Simulation summary

| Crystal | Symmetry | Functional | Formation enthalpy [eV/atom] | experimental value |
|---|---|---|---|---|
| TlCu2Te2 | I4/mmm, #139 | r2SCAN+rVV10 | -0.18 | formation enthalpy -92 kJ/mol (298 K, EMF) |
| germanium disulfide | P63mc, #186 | HSE06+D3 | -0.30 | GeS2 (P21/c): formation enthalpy -125 kJ/mol (at 298 K, by fluorine bomb calorimetry) |
| Sc5Sb4S | I4/m, #87 | r2SCAN+rVV10 | -1.30 | - |
| Sc2WO6 | P42/mnm | HSE | -3.04 | - |
| Ba3V2O8 | R-3m | r2SCAN+rVV10 | -3.20 | - |
| Pd2Cu5Ga | P4/mmm, #123 | r²SCAN | -0.21 | - |
| BaZnIn6 | P4/mmm, #123 | r²SCAN | -0.32 | - |
| NdThCo4 | Pmmm, #47 | r²SCAN | -0.05 | - |
| SrNi2P4 | Fddd, #70 | r²SCAN | -0.73 | - |
| Ga2AlAsSe3 | P1 | r²SCAN | -0.69 | - |
| BaSn3O4 | P-62c, #190 | r2SCANh | -1.84 | - |
| SrHgBr4 | I41/a, #88 | r²SCAN | -1.47 | - |